| compound | symmetry | case | theory | volume [Å³ per atom] | observed |
|---|---|---|---|---|---|
| Pb3Ti2SnO9 | Cm | -3% uniaxial strain along [001] | MACE-MPA-0 (machine-learned potential) | 14.5 | - |
| In6GaSb7 | #160 | - | SevenNet-0 (machine-learned potential) | 35.6 | - |
| Pb5HfMn4O15 | #35 | - | PBE+U | 12.7 | - |
| hcp Ag | P63/mmc | - | MEAM (force field) | 16.9 | volume = 17.81 Å³/atom (diffraction) |